Computed values

[LDA (VWN)] MoS2, free-standing 2D crystal, biaxially strained in plane by -0.8%: calculated smallest direct gap = 1.909 eV
[GGA-PBEsol] Li2NaF3 (Immm), 4.5 GPa: lattice constant a = 2.885 Å, lattice constant b = 4.253 Å, lattice constant c = 8.816 Å, density = 2.881 g/cm³, mean distance to the nearest neighbour = 1.981 Å, shortest distance from Na to its first shell of neighbours = 2.127 Å
[GW (G0W0@PBE)] ZrO2 (P42/nmc), +3% uniaxial strain along [001]: calculated band gap = 5.7 eV [experiment: unstrained ZrO2 (tetragonal, P42/nmc): band gap = 5.8 eV]
[GGA-PBEsol] cristobalite-type BAsO4 (I-4), +3% biaxial strain in the (110) plane: energy relative to the unstrained cell = 7.007 meV/atom, mean in-plane stress, positive in tension = 3.508 GPa
[r2SCAN meta-GGA] Nb2AlKO6 (P4/mmm): volume = 13 Å³ per atom
[PET-OMat-S (machine-learned potential)] AlInCu2Fe2 (P-6m2), 10 GPa: volume = 13 Å³ per atom
[rSCAN] SiGeO4 (P2_1): volume = 15 Å³ per atom
[GGA-PBEsol] TiSe2O6 (P2_1/c), +0.8% (001) biaxial strain: lattice constant a = 4.804 Å, lattice constant b = 8.425 Å, lattice constant c = 6.780 Å, density = 3.927 g/cm³, mean distance to the nearest neighbour = 1.740 Å, shortest distance from O to its first shell of neighbours = 1.710 Å [experiment: TiSe2O6 (P21/c): a = 4.741, b = 8.255, c = 6.755 Å (crystal structure determination, on the paper's own axes)]
[RPBE] CdF2, sheet, +3.2% uniaxial strain along a shortest lattice vector, other dimensions held (remark: doubtful): hole mass (harmonic mean over directions) = 4.059 m_e
[GGA-PBEsol] MnFeCoPd (Amm2): density of states within about 0.2 eV of the Fermi level = 0.864 states/eV per atom, spin polarisation near the Fermi level = -61.59 %, largest spin moment on one atom = 3.663 μB
[DFT-LDA] MoReO6, free-standing 2D crystal (remark: doubtful): work function = 6.3 eV
[GGA-PBEsol] Al3Co3NbTi (R-3m): density of states within about 0.2 eV of the Fermi level = 0.647 states/eV per atom
[MACE-MPA-0 (machine-learned potential)] NiRh2Ru (P3m1): lowest optical phonon at the zone centre (negative if imaginary) = 97.03 cm⁻¹
[rev-vdW-DF2] PdSe2 (Pa-3), -2.4% uniaxial strain along [001]: volume = 20 Å³ per atom [experiment: unstrained PdSe2 (Pbca): volume = 21.20 Å³/atom (diffraction)]
[DFT-LDA] Ti3HfSi4 (P2_1/m), 30% unlike-species pairs, P21/m ordering: energy of formation = -0.9 eV per atom
[GGA-PBEsol] MoW2S6, free-standing 2D crystal: mean electron mass = 0.40 electron masses